Computed values

optB88-vdW run on Fe3As in Pm-3m, no. 221 finished: elastic constant C12 = 111.2 GPa, elastic constant C44 = 67.60 GPa, maximum atom-resolved spin moment = 2.465 μB, polycrystalline Poisson's ratio ν (Hill average) = 0.349, polycrystalline longitudinal elastic wave velocity vl = 4.741 km/s, polycrystalline shear wave velocity = 2.283 km/s
DFT-r2SCAN run on CoPt3 in I4/mmm, no. 139 finished: elastic constant C12 = 207.4 GPa, elastic constant C13 = 194.8 GPa, elastic constant C33 = 340.7 GPa, elastic constant C44 = 114.8 GPa, maximum atom-resolved spin moment = 2.208 μB, orbital magnetic moment μL of the most magnetic species = 0.046 μB; vs expt.: CoPt3 (L1_2 ordered, Pm-3m): ordered moment = 1.64 μB (for Co, bulk, chemically ordered, polarized neutron scattering)
DFT-PBEsol run on Fe2CrMn in Fm-3m, no. 225 finished: elastic constant C12 = 215.7 GPa, elastic constant C44 = 153.7 GPa, maximum atom-resolved spin moment = 2.163 μB, polycrystalline Poisson's ratio ν (Hill average) = 0.328, polycrystalline longitudinal elastic wave velocity vl = 6.694 km/s, polycrystalline shear wave velocity = 3.389 km/s
DFT-PBEsol run on KSmS2 in R-3m, no. 166 finished: elastic constant C12 = 25.82 GPa, elastic constant C13 = 24.64 GPa, elastic constant C33 = 63.07 GPa, elastic constant C44 = 24.23 GPa, maximum atom-resolved spin moment = 5.229 μB, polycrystalline Poisson's ratio ν (Hill average) = 0.263
DFT-PBEsol run on Heusler Co2FeIn in Fm-3m, no. 225 finished: elastic constant C12 = 159.1 GPa, elastic constant C44 = 99.34 GPa, maximum atom-resolved spin moment = 2.795 μB, polycrystalline Poisson's ratio ν (Hill average) = 0.336, polycrystalline longitudinal elastic wave velocity vl = 5.419 km/s, polycrystalline shear wave velocity = 2.695 km/s
DFT (LDA) run on rock-salt germanium monosulfide in Fm-3m, no. 225, at 2 GPa (remark: doubtful) finished: elastic constant C12 = 9.38 GPa, polycrystalline Poisson's ratio ν (Hill average) = 0.214
DFT-PBEsol run on TiMnCoGa in F-43m, no. 216 finished: elastic constant C12 = 152.1 GPa, elastic constant C44 = 121.9 GPa, maximum atom-resolved spin moment = 0.914 μB, spin-orbit-induced magnetic anisotropy energy (positive for an easy axis) = 0.000 meV atom⁻¹, Ku = 0.000 MJ/m³, orbital magnetic moment μL of the most magnetic species = 0.046 μB
DFT-r2SCAN run on ReNiSn in F-43m, no. 216 finished: elastic constant C12 = 121.7 GPa, elastic constant C44 = 59.31 GPa, maximum atom-resolved spin moment = 2.262 μB, polycrystalline Poisson's ratio ν (Hill average) = 0.336, polycrystalline longitudinal elastic wave velocity vl = 4.531 km/s, polycrystalline shear wave velocity = 2.252 km/s
DFT-PBEsol run on CoNi2Pd in P4/mmm, no. 123 finished: elastic constant C12 = 102.8 GPa, elastic constant C13 = 183.6 GPa, elastic constant C33 = 284.9 GPa, elastic constant C44 = 129.2 GPa, maximum atom-resolved spin moment = 1.767 μB, spin-orbit-induced magnetic anisotropy energy (positive for an easy axis) = -0.035 meV atom⁻¹
DFT-PBEsol run on B2 FeRh in Pm-3m finished: elastic constant C12 = 189.5 GPa, elastic constant C44 = 123.7 GPa, maximum atom-resolved spin moment = 3.128 μB, polycrystalline Poisson's ratio ν (Hill average) = 0.328, polycrystalline longitudinal elastic wave velocity vl = 5.799 km/s, polycrystalline shear wave velocity = 2.936 km/s; vs expt.: ordered moment = 3 μB (CsCl structure, for Fe, neutron scattering)
DFT-PBEsol run on Mn2AlZn in P4/mmm, no. 123 finished: elastic constant C12 = 90.59 GPa, elastic constant C13 = 112.6 GPa, elastic constant C33 = 171.2 GPa, elastic constant C44 = 127.2 GPa, maximum atom-resolved spin moment = 2.589 μB, polycrystalline Poisson's ratio ν (Hill average) = 0.255
DFT-PBEsol run on inverse Heusler Fe2CoGe finished: elastic constant C12 = 196.2 GPa, elastic constant C44 = 136.2 GPa, maximum atom-resolved spin moment = 2.621 μB, spin-orbit-induced magnetic anisotropy energy (positive for an easy axis) = 0.000 meV atom⁻¹, Ku = 0.000 MJ/m³, orbital magnetic moment μL of the most magnetic species = 0.034 μB